Simulation summary

Crystal  Space group  Case  Functional  Remark  Result  lab value
CsIF  I4/mmm  -  HSE  -  cell volume per atom 35.2 Å³/atom  -
Sc<sub>3</sub>GaN (scandium gallium nitride)  Pm-3m  -  MS1  -  DOS within ~0.4 eV of E<sub>F</sub> 0.439 states/eV per atom  -
In<sub>3</sub>AlAs<sub>2</sub>Bi<sub>2</sub>  P3m1  -  PET-OMat-S (machine-learned potential)  -  elastic modulus C<sub>44</sub> 15.46 GPa; ν (Hill average) 0.330; longitudinal wave speed c<sub>L</sub> in a polycrystal 3.128 km s⁻¹; speed of sound (shear waves, polycrystal) 1.574 km s⁻¹; Θ<sub>D</sub> (elastic) 163.8 K  -
Co<sub>4</sub>FeRu<sub>3</sub> intermetallic  Im-3m  -  SevenNet-l3i5 (machine-learned potential)  -  ΔE<sub>f</sub> 0.17 eV per atom  -
CrB-type calcium monosilicide  -  uniaxial strain ε = -3% along [100]  SevenNet-0 (machine-learned potential)  without LO-TO splitting  highest-frequency Γ mode without LO–TO splitting 290 cm⁻¹  CaSi (Cmcm): highest zone-centre phonon 355.9 cm⁻¹ (film, micro-Raman at room temperature)
La<sub>2</sub>Rh<sub>2</sub>Ag intermetallic  P2/m  -1.2% (001) biaxial strain  HSE  -  theoretical electronic band gap 0.00 eV  -
BaSrCu<sub>4</sub>O<sub>6</sub> (barium strontium copper oxide)  C2/m  -  GGA-PBEsol  doubtful: differences from other cells or methods may come from unequal k-meshes, smearings or other settings  maximum phonon frequency at Γ (simulation cell) 614.6 cm⁻¹  -
CsPbTlCl<sub>6</sub> (cesium lead thallium chloride)  P312  -1% (11-20) biaxial strain  r²SCAN  without LO-TO splitting  highest-frequency Γ mode without LO–TO splitting 241 cm⁻¹  -
alpha-tellurium dioxide  -  uniaxial strain ε = +2.4% along [100]  GGA-PBEsol  -  energy relative to the unstrained structure 0.751 meV/atom; uniaxial normal stress (compression negative) 0.727 GPa  -
LaYGeSe  R3m  -  OFR2  -  DOS within ~0.2 eV of E<sub>F</sub> 0.238 states/eV per atom; average band velocity magnitude at E<sub>F</sub> 3.729 10⁵ m/s  -
Cs<sub>2</sub>CdZnP<sub>2</sub> (cesium cadmium zinc phosphide)  P-6m2  -  HSE  -  ΔE<sub>f</sub> -0.38 eV per atom  -
Ba<sub>3</sub>Lu<sub>4</sub>O<sub>9</sub> (barium lutetium oxide)  R3  applied [1-100]–[0001] shear of +2.25%  r²SCAN  -  average nearest-neighbour interatomic distance 2.264 Å; shortest O–neighbor distance in the first coordination shell 2.151 Å; longest center-to-vertex distance in the O coordination polyhedron 2.377 Å  -